Simulation summary

At the PET-OMat-S (machine-learned potential) level, La₂InAl₂Sb in #44 (-3% biaxial strain in the (001) plane) shows a cell volume per atom of 26.4 A^3/atom.
At the r2SCAN level, wurtzite GaN in P63mc shows a cell volume per atom of 11.4 A^3/atom. In the lab, it shows a volume of 11.52 Å³/atom (diffraction).
At the PET-MAD-S 1.6 (machine-learned potential) level, MgGa₂SiO₆ in #187 (at 1.5 GPa) shows a cell volume per atom of 10.0 A^3/atom.
According to MACE-MPA-0 (machine-learned potential), PdAuSn8 in C222 (-0.8% uniaxial strain along [010]) has a cell volume per atom of 25.3 A^3/atom.
According to PBEsol, Ag₂Nb₃S₆Te in #38 (-3% biaxial strain in the (001) plane) has a cell volume per atom of 18.1 A^3/atom.
At the MACE-MPA-0 (machine-learned potential) level, YAuOTe in #156 shows a cell volume per atom of 23.5 A^3/atom.
According to PBE, LuSiGeNbO₈ in #119 (at 8 GPa) has a cell volume per atom of 11.2 A^3/atom.
According to PBE, CrMn₂GaN in #123 has a cell volume per atom of 11.0 A^3/atom.